{"compound": "B4SbP3", "space_group": "P-43m", "method": "GGA-PBE", "cell volume per atom [Å³ per atom]": 13.2}
{"compound": "ZrNiF6", "space_group": "Fm-3m", "method": "PBE+U", "cell volume per atom [Å³ per atom]": 16.7}
{"compound": "chalcopyrite GaAgS2", "system": "(001)-plane biaxial strain: +3%", "method": "GGA-PBE", "cell volume per atom [Å³ per atom]": 22.7, "observed": "unstrained GaAgS2 (I-42d): volume 21.30 Å³/atom (diffraction)"}
{"compound": "FeCa2H6", "space_group": "Fm-3m", "method": "MACE-MPA-0 (machine-learned potential)", "cell volume per atom [Å³ per atom]": 9.4}
{"compound": "PtHfSe2Te2", "space_group": "Pm", "system": "(100)-plane biaxial strain: -3%", "method": "PBE+D3(BJ)", "cell volume per atom [Å³ per atom]": 23.8}
{"compound": "defect chalcopyrite Ga2ZnTe4", "space_group": "I-4", "method": "PET-MAD-S 1.6 (machine-learned potential)", "cell volume per atom [Å³ per atom]": 30.7}
{"compound": "ordered In0.25Ga0.75N", "space_group": "Amm2", "system": "(010)-plane biaxial strain: -1.5%", "method": "GFN1-xTB (tight binding)", "cell volume per atom [Å³ per atom]": 13.6}
{"compound": "Li2O", "space_group": "Pn-3m", "method": "SevenNet-0 (machine-learned potential)", "cell volume per atom [Å³ per atom]": 12.6, "observed": "Li2O (Fm-3m): volume 8.18 Å³/atom (diffraction)"}
{"compound": "ordered HfSn0.5Si0.5O4", "space_group": "I-4m2", "system": "(001)-plane biaxial strain: +3%", "method": "PET-OMAD-S (machine-learned potential)", "cell volume per atom [Å³ per atom]": 12.3}
{"compound": "ordered MgS0.5Se0.5", "space_group": "R-3m", "system": "(11-20)-plane biaxial strain: +2.4%", "method": "PBEsol+D3(BJ)", "cell volume per atom [Å³ per atom]": 19.1}
{"compound": "ordered InTe0.5Se0.5", "space_group": "R3m", "method": "PET-OMAD-S+D3(BJ) (machine-learned potential)", "cell volume per atom [Å³ per atom]": 29.9}
{"compound": "Na2KBN2", "space_group": "I4/mmm", "method": "GGA-PBEsol", "cell volume per atom [Å³ per atom]": 15.1}
{"compound": "Cd3HgTe4", "space_group": "P-43m", "system": "at 2 GPa", "method": "DFT-LDA", "cell volume per atom [Å³ per atom]": 32.0}
{"compound": "ordered Hf0.5Zr0.5SiO4", "space_group": "I-4m2", "system": "external pressure of 6 GPa", "method": "MACE-MPA-0 (machine-learned potential)", "cell volume per atom [Å³ per atom]": 10.9}
{"compound": "CoRu", "space_group": "P3m1", "method": "PET-OMat-S (machine-learned potential)", "cell volume per atom [Å³ per atom]": 12.4}
{"compound": "rutile-type ZrO2", "method": "GGA-PBEsol", "cell volume per atom [Å³ per atom]": 12.6, "observed": "ZrO2 (P21/c): volume 11.72 Å³/atom (diffraction)"}
{"compound": "Cr2MoSi6", "space_group": "C222", "method": "GGA-PBE", "cell volume per atom [Å³ per atom]": 12.5}
{"compound": "ordered GeS0.5Se0.5", "space_group": "P21/m", "method": "rev-vdW-DF2", "cell volume per atom [Å³ per atom]": 22.2}
{"compound": "ordered Zr0.5Ti0.5S2", "space_group": "P-4m2", "method": "GGA-PBEsol", "cell volume per atom [Å³ per atom]": 18.8}
{"compound": "ordered Sn0.375Si0.625", "space_group": "P-43m", "system": "external pressure of 2 GPa", "method": "GFN1-xTB (tight binding)", "cell volume per atom [Å³ per atom]": 24.9}
{"compound": "triphylite (FeLiPO4)", "system": "(001)-plane biaxial strain: +0.5%", "method": "PET-OMat-S (machine-learned potential)", "cell volume per atom [Å³ per atom]": 10.8, "observed": "unstrained FeLiPO4 (Pnma): volume 10.41 Å³/atom (diffraction)"}
{"compound": "Ti6BSi2", "space_group": "P-62m", "system": "+0.8% biaxial strain in the (0001) plane", "method": "MACE-MPA-0 (machine-learned potential)", "cell volume per atom [Å³ per atom]": 14.7, "observed": "unstrained Ti6BSi2 (P-62m): volume 14.86 Å³/atom (diffraction)"}
{"compound": "Sn3Se2Te", "space_group": "I4/mmm", "system": "+2% biaxial strain in the (100) plane", "method": "PET-MAD-S 1.6 (machine-learned potential)", "cell volume per atom [Å³ per atom]": 29.9}
{"compound": "NbTiCN", "space_group": "Cm", "method": "GGA-PBEsol", "cell volume per atom [Å³ per atom]": 10.2}